| formula | symmetry | system | method | remark | net magnetization [μB/atom] | observed |
|---|---|---|---|---|---|---|
| orthorhombic BaFeBO4 | Cccm | - | DFT (r2SCAN) | - | 0.00 | - |
| L10 FePd | - | spins antiparallel between neighbouring (001) planes | r2SCAN+rVV10 | - | 0.00 | Fe0.5Pd0.5 (alloy, Fm-3m): saturation moment per atom 1.586 μB |
| rhombohedral Nd2Li3Ag | R-3m | uniaxially strained by +3% along [0001] | DFT (PBEsol) | doubtful: the cells may be in different spin or electronic states, so their differences needn't come from the stated change | 1.47 | - |
| Mn2SbPSe6 | - | free-standing 2D crystal | DFT (PBE) | - | 0.80 | - |
| trigonal YMoSe3 | P3m1 | uniaxially strained by -1.5% along [11-20] | DFT (LDA) | - | 0.00 | - |
| monoclinic Mn2Ni4ZnGe | C2/m | uniaxially strained by +2.4% along [001] | DFT (LDA) | - | 1.03 | - |
| Sr2Mn2O5 | P4/mmm | spins alternating (100) planes | LAK | - | 0.00 | - |
| GeCrTe3 | - | free-standing 2D crystal | hybrid DFT (HSE06) | - | 0.60 | - |
| tetragonal RbFeF4 | P4/mmm | +1% (001) biaxial strain | DFT (PBEsol) | - | 0.00 | - |
| tetragonal Gd2Os3Ga8Al2 | P4/mbm | - | PBE+U | - | 0.00 | - |
| tetragonal PdNi3 | P4/mmm | uniaxially strained by -3.6% along [110] | DFT (PBE) | - | 0.57 | unstrained Ni0.75Pd0.25 (alloy, Fm-3m): saturation moment per atom 0.59 μB |
| rhombohedral ordered Cr2S1.5Se1.5 | R3 | uniaxially strained by +0.8% along [0001] | DFT (PBE) | - | 0.00 | - |